DFT results

When rock-salt CsBr [Fm-3m] is calculated with LDA, the cell volume per atom is 44.1 A^3/atom.
We ran PBE on sigma-Ta2Al and found that its cell volume per atom is 17.2 A^3/atom.
When CdSbSnI [Pmmn] is calculated with PBEsol, the cell volume per atom is 29.7 A^3/atom.
We ran HSE06@PBE on InGaAl2Se6 [No. 8] and found that its calculated direct band gap is 2.197 eV.
When TiTa3Co8 [No. 156] (+1.5% [0001] uniaxial strain, lateral dimensions fixed) is calculated with MACE-MPA-0 (machine-learned potential), the energy difference ΔE with respect to the unstrained lattice is 2.534 meV per atom and the uniaxial stress (+ tensile, − compressive) is 4.190 GPa.
In the lab, unstrained ZnS (F-43m) shows a volume of 19.84 Å³/atom (diffraction). We ran PBE+D3(BJ) on zinc-blende ZnS ((001) plane strained biaxially by -1.5%) and found that its cell volume per atom is 19.1 A^3/atom.
When high-temperature hexagonal CsCuCl3 [P63/mmc] (at 2 GPa) is calculated with PW91, the magnetization M is 0.20 μB/atom.
We ran GLLB-SC on HfPtS4 [No. 10] ((001)-plane biaxial strain: +1.6%, cell clamped out of plane) (remark: doubtful: the k-points may have missed a band edge, or a crossing of bands) and found that its electron band mass is 0.46 m_0.